DFT results

| formula | symmetry | case | experimental value | method | remark | result |
|---|---|---|---|---|---|---|
| 19H-SiC | P3m1 | -2.4% biaxial strain in the (0001) plane | - | PBE | - | strain along the (0001) plane normal 0.482 % |
| Ga3AsSb2 | I-4m2 | - | - | PET-MAD-S 1.6 (machine-learned potential) | - | heat of formation -0.3 eV atom⁻¹ |
| Ga$_2$PSb | R3m | -3.6% biaxial strain in the (11-20) plane | - | PBE | - | energy relative to the unstrained structure 26.91 meV per atom; average of the two in-plane principal stresses (tension taken as positive) -4.780 GPa |
| TaVMo | P3m1 | - | - | PBE | - | V/N 16 Å3/atom |
| W$_2$AlN | P6$_3$/mmc | -3% biaxial strain in the (11-20) plane, other dimensions held | - | PBE | - | average nearest-neighbor distance 2.282 Å; d$_{min}$(Al–first shell) 2.697 Å; d$_{max}$ from Al to its first coordination shell 2.836 Å |
| cubic perovskite lead zirconate | - | - | - | B3LYP | - | calculated band-gap energy 4.0 eV |
| HfZr$_3$S$_8$ | P$\bar{4}$m2 | - | - | r2SCAN+rVV10 | - | V/N 20 Å3/atom |
| MgCdZnS$_3$ | P3m1 | -1.2% biaxial strain in the (0001) plane | - | PBEsol | - | calculated E$_g$ (direct) 1.462 eV |
| BePb$_4$SSe$_4$ | I4mm | at 1.5 GPa | - | rev-vdW-DF2 | - | volume strain ε$_V$ -3.492 % |
| TaNb$_2$C$_3$ | Immm | - | - | MACE-MPA-0 (machine-learned potential) | without LO-TO splitting | top zone-centre optical mode 627 cm⁻¹ |
| lanthanum tantalate (LaTaO$_4$) | P$\bar{4}$m2 | - | - | r²SCAN | - | calculated band-gap energy 2.4 eV |
| GaBNP | P3m1 | - | - | rev-vdW-DF2 | - | V/N 13 Å3/atom |
| KCuH2Te2 | Pm | on the lattice of KNaH2Te2 | - | PBE | doubtful | effective mass of electrons 0.31 mₑ |
| Cd$_5$ZnTe$_6$ | P3m1 | +0.75% biaxial strain in the (11-20) plane | - | LDA | - | a-axis lattice constant 4.496 Å; length of lattice vector c 22.34 Å; D$_{calc}$ 5.958 g/cm³; average nearest-neighbor distance 2.741 Å; d$_{min}$(Zn–first shell) 2.625 Å; d$_{max}$ from Zn to its first coordination shell 2.707 Å |
| FeIr3Sn4 | R3 | +1.6% biaxial strain in the (0001) plane | - | PBEsol | not the ground state | a-axis lattice constant 7.385 Å; length of lattice vector c 8.649 Å; D$_{calc}$ 13.51 g/cm³; average nearest-neighbor distance 2.655 Å; d$_{min}$(Ir–first shell) 2.658 Å; d$_{max}$ from Ir to its first coordination shell 3.360 Å |
| MnZn | Pm$\bar{3}$m | - | - | PBEsol | doubtful | Hill shear modulus 46.22 GPa; VRH-averaged elastic modulus E 124.4 GPa; elastic constant C$_{11}$ 143.4 GPa; Poisson's ratio (Voigt–Reuss–Hill average) 0.345 |
| As4S4TeSe | Imm2 | -3% uniaxial strain along [100] | - | rev-vdW-DF2 | - | energy relative to the unstrained structure 6.155 meV per atom; uniaxial tensile stress (negative in compression) -2.495 GPa |
| HfZrTiN3 | Imm2 | -0.8% biaxial strain in the (001) plane | - | PET-MAD-S 1.6 (machine-learned potential) | - | V/N 11 Å3/atom |
| CdCl2-type nickel iodide | - | - | ordered moment 1.6 μB (for Ni, 4.2 K, neutron diffraction) | WC | not the ground state | maximum site-projected spin moment 1.247 μB |
| In$_2$GaAlO$_6$ | Cm | - | - | MACE-MPA-0 (machine-learned potential) | without LO-TO splitting | top zone-centre optical mode 723 cm⁻¹ |
| Cs$_4$Au$_6$S$_5$ | P31m | +1.5% uniaxial strain along [0001] | - | PBEsol | - | average lateral strain -0.448 % |
| Cd$_2$SeTe | R3m | - | - | PET-OMAD-S (machine-learned potential) | - | V/N 31 Å3/atom |
| Pb$_5$Se$_3$Te$_2$ | C2/m | +1% biaxial strain in the (001) plane | - | GFN1-xTB (tight binding) | - | V/N 28 Å3/atom |
| MoWB$_8$ | C2/m | -1.2% uniaxial strain along [001] | - | PBEsol | - | d$_{max}$ from B to its first coordination shell 1.939 Å; average lateral strain 0.234 % |